First-principles data

- cubic Cs3Sb [Fm-3m], -1% [110] uniaxial strain: PBE volume 50.6 Å3/atom
- Cs4InNbBr12 [R-3m], -0.8% [11-20] uniaxial strain: PBE volume 40.1 Å3/atom
- ordered W0.25Mo0.75S0.25Te1.75 [Pm]: optB88-vdW volume 26.3 Å3/atom
- Ag8Cu7Al [P3m1], -0.75% [11-20] uniaxial strain: PET-OMat-S (machine-learned potential) volume 15.1 Å3/atom
- ordered Sn0.25Ge0.375Si0.375 [P3m1]: LDA volume 23.8 Å3/atom
- bct Sn [I4/mmm], (110) biaxial strain, ε = -1.2%: PBEsol volume 26.2 Å3/atom [lab value: unstrained Sn (I4/mmm): volume 29.51 Å³/atom (diffraction)]
- InTe [R3m]: LDA volume 34.2 Å3/atom [lab value: InTe (Fm-3m): volume 29.22 Å³/atom (diffraction)]
- FeSi-type RuSi [P213], +1.5% uniaxial strain along [111]: PBE volume 13.4 Å3/atom
- Ag6GaSn [Pmm2]: PET-MAD-S 1.6 (machine-learned potential) volume 17.9 Å3/atom
- rocksalt NbC: rSCAN volume 11.2 Å3/atom [lab value: volume 11.16 Å³/atom (diffraction)]
- KCdWNbO6 [F-43m]: r2SCAN volume 12.5 Å3/atom
- Cu3Ag3Sn2 [Pmm2], -1% biaxial strain in the (001) plane: PET-OMAD-S (machine-learned potential) volume 16.0 Å3/atom
- Cs2SnAs2 [Ibam]: PET-MAD-S 1.6 (machine-learned potential) volume 40.7 Å3/atom [lab value: volume 39.40 Å³/atom (diffraction)]
- ordered KCl0.8I0.2 [R-3m], P = 4 GPa: PET-OMat-S (machine-learned potential) volume 29.3 Å3/atom
- FeGeO3 [C2/c], (001) biaxial strain, ε = +1.5%: PET-OMat-S (machine-learned potential) (remark: doubtful: it relaxed to a cell whose proportions differ from the given one's by over 8%) volume 12.1 Å3/atom [lab value: unstrained FeGeO3 (C2/c): volume 11.36 Å³/atom (diffraction)]
- LaCu2Si2 [I4/mmm]: r2SCAN volume 17.0 Å3/atom
- cubic GaN, +0.8% [001] uniaxial strain: PET-OMAD-S (machine-learned potential) volume 11.4 Å3/atom [lab value: unstrained GaN (P63mc): volume 11.52 Å³/atom (diffraction)]
- PdNiGe2 [Pmn2_1], (010) biaxial strain, ε = -0.8%: MACE-MPA-0 (machine-learned potential) volume 15.0 Å3/atom
- CaTiMoO6 [P312], +2% uniaxial strain along [0001]: PET-MAD-S 1.6 (machine-learned potential) volume 12.7 Å3/atom
- LaYO3 [P3m1], (0001) biaxial strain, ε = +2.4%: PBE volume 15.5 Å3/atom
- ordered In0.5Al0.5P [Cm]: GFN1-xTB (tight binding) volume 23.7 Å3/atom
- ScInO3 [R32], (0001) biaxial strain, ε = -4.5%: RPBE volume 12.4 Å3/atom
- AuGaTe2 [P3m1], (0001) biaxial strain, ε = +2%: optB88-vdW volume 33.6 Å3/atom
- Y2PN [P4/mmm]: optB88-vdW volume 19.0 Å3/atom